First-principles data

SnSi5Ge5C in Cm by DFT-PBEsol → density 4.330 g/cm³, mean distance to the nearest neighbour 2.254 Å, lattice constant a 12.71 Å, lattice constant b 3.869 Å, lattice constant c 10.93 Å, β of the conventional cell 115.2 °
SnGeSb2 in I-42d, (110) surface, 5.7 Å film by DFT-r2SCAN → work function 4.44 eV
WMoTe$_{4}$, point defect $\mathrm{Ta_{Mo}}$ in a sheet, with 25% tantalum by DFT-PBE → height between the outermost atoms 4.238 Å, mean distance from the doped site to its 8 nearest neighbours 2.845 Å, change in area per atom -0.035 %
BiSbTe$_{3}$ in P2$_{1}$/m, ultrathin sheet, number of layers: 2 by HSE06@PBE → computed band gap 0.87 eV
Mn3Ir in P63/mmc by DFT-PBE (remark: doubtful: the run may have ended in a false, metastable or unconverged electronic or spin state) → density of states within about 0.4 eV of the Fermi level 1.079 states/eV per atom
rock-salt aluminum nitride by r2SCAN+rVV10 → volume 8.2 Å³/atom; vs lab value: AlN (P63mc): volume 10.43 Å³/atom (diffraction)
TaMoN(100) surface in P4/nmm, slab thickness = 6.2 Å by DFT-PBE → work function 3.84 eV
gold monoselenide(010) surface in C2/m, slab thickness = 3.7 Å by DFT-r2SCAN → work function 4.08 eV
SiSn in Fm$\bar{3}$m by DFT-PBEsol → bulk modulus 76 GPa
beta-molybdenum diboride, point defect $\mathrm{H_{i}}$ (q = 0), supercell size: 24 atoms, chemical potential limit: Mo-rich by SevenNet-l3i5 (machine-learned potential) → formation energy 1.39 eV
Sn3SiGe4 in P3m1, neutral Ge vacancy (site 3 of 4), 32-atom cell, from the pure elements by SevenNet-l3i5 (machine-learned potential) → formation energy 0.96 eV
AgTe$_{3}$ in Im$\bar{3}$m by MACE-MPA-0 (machine-learned potential) → formation energy -0.07 eV/atom
LaNiBN in P4/nmm, (001) surface, 14.9 Å film by DFT-PBEsol → density of states within about 0.2 eV of the Fermi level 0.489 states/eV per atom
SiGeN$_{2}$O in P2$_{1}$, point defect $\mathrm{Sb_{Ge}}$, 1/6 substitution by DFT-PBEsol → net spin moment of the cell 1 μB, largest spin moment on one atom 0.436 μB
nickel disilicide in Immm, point defect $\mathrm{As_{Si}}$, +2% (110) epitaxial strain, dopant fraction 1/16 by DFT-PBEsol → density of states within about 0.4 eV of the Fermi level 0.293 states/eV per atom
In$_{4}$AlP$_{3}$Sb$_{2}$ in R3m by DFT-PBEsol → formation energy -0.14 eV/atom